First-principles data

rock-salt NbC (Fm-3m) by GGA-PBE → atomic volume 11.3 Å³ per atom [observed: volume = 11.16 Å³/atom (diffraction)]